Computed values

- RhSrSi (space group P4/nmm): HISS+SOC theoretical band-gap energy 0.00 eV
- CsTaOBrF3 (space group P1): rVV10 theoretical band-gap energy 3.04 eV
- α-PbO2-type SnO2 (space group Pbcn), +1.8% shear strain between [010] and [100]: DSH theoretical band-gap energy 4.33 eV; vs experimental value: SnO2 (Pbcn): band gap 3.74 eV (film, optical transmission)
- HgAu2SiS2Se2 (space group Fmm2), same cell size and shape as Ag2HgSiS2Se2: hybrid DFT (HSE06) theoretical band-gap energy 0.45 eV